How well do first-principles methods describe C10H12O3N2 (P1)?

### Volume
| source | value | notes |
|---|---|---|
| r2SCAN+rVV10 | 9.75 Å³/atom | calculated |
| measured | 10.47 Å³/atom | 298 K, diffraction |